Computed values

## BiAs3O6 (P213)
DFT-HSE06 results
theoretical energy band gap: 4.52 eV

## Ta7MnFe8Sb7Te (F-43m)
DFT-r2SCAN results
theoretical energy band gap: 0.10 eV

## CdInTeI (R3m)
DFT-HSE06 results
theoretical energy band gap: 1.80 eV

## Ca2CdZnTi4O12 (Pmmn)
r2SCANh results
theoretical energy band gap: 3.54 eV

## Zn3Se2S (Cc)
DFT-HSE06 results
theoretical energy band gap: 2.68 eV

## Cu2TiVMo2O12 (P1)
DFT-HSE06 results
theoretical energy band gap: 0.00 eV

## Sn3GeS4 (R3)
r2SCANh results
theoretical energy band gap: 2.03 eV
measured: Ge0.25Sn0.75S (Pnma): band gap = 1.27 eV (nanostructure, diffuse reflectance)

## Zr(CN2)2 (Pbcn)
DFT-HSE06 results
theoretical energy band gap: 3.71 eV

## Li4CoH4 (I4/m)
DFT-r2SCAN results
theoretical energy band gap: 0.00 eV

## CaGe3Se4 (R3m)
B3LYP results
theoretical energy band gap: 1.83 eV

## BaSrScGaO5 (C2)
DFT-r2SCAN results
theoretical energy band gap: 3.51 eV

## Be2PH (Cmcm)
TASK results
theoretical energy band gap: 2.30 eV